Simulation summary

[PBE] HgCr2S4 (Fd-3m): net magnetic moment μ = 0.86 μB per atom [observed: saturation moment per atom = 0.764 μB (spinel)]
[r2SCAN+rVV10] tetragonal ordered Sr0.5Ca0.5RuO3 (#121): net magnetic moment μ = 0.40 μB per atom
[rev-vdW-DF2] 1T-FeCl2 (P-3m1), on the lattice of FeBr2: net magnetic moment μ = 1.33 μB per atom [observed: unstrained FeCl2 (R-3m): saturation moment per atom = 1.467 μB (single crystal, in a saturating field, 4.2 K, saturation magnetisation above the metamagnetic transition)]
[RPBE] L10 NiFe: net magnetic moment μ = 1.68 μB per atom [observed: NiFe (alloy, Fm-3m): saturation moment per atom = 1.64 μB (magnetic induction)]
[PBEsol] tetragonal AgCrF3 (#140), ferromagnetic: net magnetic moment μ = 0.75 μB per atom
[r2SCAN] Fe3CoNi2 (Pmmm): net magnetic moment μ = 1.93 μB per atom
[RPBE] Ba2TiTaO6 (P4/mmm): net magnetic moment μ = 0.04 μB per atom
[PBE+U] orthorhombic KSrCrO3 (#64): net magnetic moment μ = 0.00 μB per atom
[PBEsol] Mn2HgCd (Fm-3m): net magnetic moment μ = 0.00 μB per atom
[PBE] trigonal Co6Cu (#164): net magnetic moment μ = 1.35 μB per atom
[PBEsol] hexagonal manganese bismuth (#194), (0001) plane strained biaxially by +1.2%: net magnetic moment μ = 1.68 μB per atom [observed: unstrained MnBi (NiAs type, P63/mmc): saturation moment per atom = 1.9 μB]
[r2SCAN] trigonal Cr2MnSb3 (#164), (0001) plane strained biaxially by -0.5%: net magnetic moment μ = 1.56 μB per atom
[LDA] hexagonal Mn2PCl (#187): net magnetic moment μ = 0.00 μB per atom
[PBEsol] InCr2FeO4I4, sheet (remark: not the ground state): net magnetic moment μ = 0.89 μB per atom
[LAK] orthorhombic HfVO4 (#65): net magnetic moment μ = 0.17 μB per atom
[LDA] CrTiWN3 (P-3m1): net magnetic moment μ = 0.30 μB per atom
[WC] cubic Fe5Co3 (#229): net magnetic moment μ = 2.26 μB per atom
[LDA (VWN)] monoclinic VHfS4 (#12): net magnetic moment μ = 0.16 μB per atom
[HSE06] tetragonal lead iron tantalate (#123), (001) plane strained biaxially by +1.6% (remark: not the ground state): net magnetic moment μ = 0.50 μB per atom
[PBEsol] VTa2NbS8 (Pmmm), -3% biaxial strain in the (001) plane, other dimensions held: net magnetic moment μ = 0.01 μB per atom
[r2SCAN] orthorhombic chromium niobate (#65), uniaxial [010] strain of +2.25%: net magnetic moment μ = 0.50 μB per atom
[PBE+U] rhombohedral Mn2OSe (#166): net magnetic moment μ = 2.45 μB per atom
[WC] tetragonal TiFeCoCu (#99): net magnetic moment μ = 0.68 μB per atom
[r2SCAN] tetragonal SrMgVO4 (#107): net magnetic moment μ = 0.14 μB per atom